DFT results

| formula | space group | system | theory | remark | result | lab value |
|---|---|---|---|---|---|---|
| NiAgIn | P3m1 | on the lattice of NiCuIn | DFT (PBEsol) | - | electronic DOS in a window of about ±0.2 eV centered on the Fermi energy 0.418 states/eV per atom | - |
| Hf₂SnS₃Se₃ | - | sheet | HSE06 hybrid DFT | doubtful | ionization potential 6.67 eV | - |
| InAl₆Sb₇ | R3m, no. 160 | - | PET-OMat-S (machine-learned potential) | - | lowest zone-center optical phonon frequency (negative if imaginary) 25.05 cm^-1 | - |
| Hf₂VN₃ | P3̄m1, no. 164 | - | DFT (PBE) | - | E_form -1.55 eV atom⁻¹ | - |
| HgZn₂O₃ | P3m1, no. 156 | - | MACE-MPA-0 (machine-learned potential) | - | elastic stiffness constant C44 16.78 GPa; polycrystalline Poisson's ratio ν (Hill average) 0.386; polycrystalline longitudinal sound velocity 4.330 km/s; polycrystalline shear wave velocity 1.863 km/s; θD^el 259.0 K | - |
| ScGa₂AlO₆ | P4/mmm, no. 123 | at 6 GPa | DFT (PBEsol) | - | a-axis length 3.771 Å; unit-cell edge length c 7.665 Å; calculated density 4.683 g/cc; average nearest-neighbor distance 1.969 Å; minimum distance from Sc to its nearest neighbors 1.885 Å; longest Sc bond length in the first coordination shell 2.050 Å | - |
| ordered W₀.₂₅Mo₀.₇₅S₂ | P6̄m2, no. 187 | - | PET-OMat-S+D3(BJ) (machine-learned potential) | - | E_form -1.00 eV atom⁻¹ | - |
| ordered MgSn₀.₅Si₀.₅O₃ | R3, no. 146 | +1.5% biaxial strain in the (10-10) plane | DFT (PBE) | - | average volume per atom 10.5 Å³ per atom | - |
| bcc molybdenum | - | - | DFT-LDA | - | average volume per atom 15.1 Å³ per atom | volume = 15.59 Å³/atom (diffraction) |
| Au₄NiIn₂Sn | Pmm2, no. 25 | - | DFT (PBEsol) | - | calculated density 13.00 g/cc; average nearest-neighbor distance 2.727 Å; a-axis length 3.369 Å; b lattice parameter 4.319 Å; unit-cell edge length c 10.49 Å; Ni-site bond length averaged over the 7 nearest neighbours 2.758 Å | - |
| moly disulfide | - | sheet, +1.6% uniaxial strain in its plane, at right angles to a shortest lattice vector | GFN1-xTB (tight binding) | - | lowest zone-center optical phonon frequency (negative if imaginary) 236.6 cm^-1 | - |
| wurtzite AlAs | P63mc | - | PBE+D3 | - | lowest zone-center optical phonon frequency (negative if imaginary) 68.50 cm^-1 | - |